Simulation summary

With HSE06+D3, we obtain for InS (R-3m) (remark: without LO-TO splitting) a highest zone-center phonon of 297 cm-1. When InS (Pnnm) is measured, the highest zone-centre phonon is 317.6 cm⁻¹ (single crystal, 300 K, Raman scattering). With r²SCAN+D3(BJ), we obtain for wolframite-type MoMgO4 (P2/c) (at p = 6 GPa) (remark: without LO-TO splitting) a highest zone-center phonon of 933 cm-1. Calculations on HfCdCu2Se2Te2 (Fmm2) with PBEsol (remark: without LO-TO splitting) yield a highest zone-center phonon of 229 cm-1. With PBEsol, we obtain for HfZr3C (Pm-3m) (remark: without LO-TO splitting) a highest zone-center phonon of 515 cm-1. With MACE-MPA-0 (machine-learned potential), we obtain for NbRuIrCo (Pmmm) (+1.6% biaxial strain in the (001) plane) (remark: without LO-TO splitting) a highest zone-center phonon of 189 cm-1. Calculations on Ga2InAs3 (C222) with r²SCAN (remark: without LO-TO splitting) yield a highest zone-center phonon of 255 cm-1. Calculations on LuBrI2 (P21/m) with r²SCAN (remark: without LO-TO splitting) yield a highest zone-center phonon of 163 cm-1. Calculations on Ga2SbSe (P4/mmm) with LDA (remark: without LO-TO splitting) yield a highest zone-center phonon of 197 cm-1. Calculations on Zn2CdMgS4 (P-42m) (-2% (001) biaxial strain) with PBEsol (remark: without LO-TO splitting) yield a highest zone-center phonon of 368 cm-1. With r²SCAN, we obtain for CaSiF6 (R-3) (remark: without LO-TO splitting) a highest zone-center phonon of 714 cm-1. Calculations on NaTl2InBr4 (P2/m) with PET-MAD-S 1.6 (machine-learned potential) (remark: without LO-TO splitting) yield a highest zone-center phonon of 125 cm-1. With AM05, we obtain for BiMgCsBr6 (P312) (remark: doubtful: it relaxed to a cell whose proportions differ from the given one's by over 8%; without LO-TO splitting) a highest zone-center phonon of 261 cm-1. Calculations on Pt3HfMg2 (P4/mmm) with PBEsol (remark: without LO-TO splitting) yield a highest zone-center phonon of 364 cm-1. Calculations on CaCdZn2S4 (Amm2) with PBEsol (remark: without LO-TO splitting) yield a highest zone-center phonon of 322 cm-1. With MACE-MPA-0 (machine-learned potential), we obtain for AlPt2Pd2 (C2/m) (remark: without LO-TO splitting) a highest zone-center phonon of 203 cm-1. With HSE06, we obtain for CoSn2 (I4/mcm) (+3% uniaxial strain along [110]) (remark: without LO-TO splitting) a highest zone-center phonon of 233 cm-1.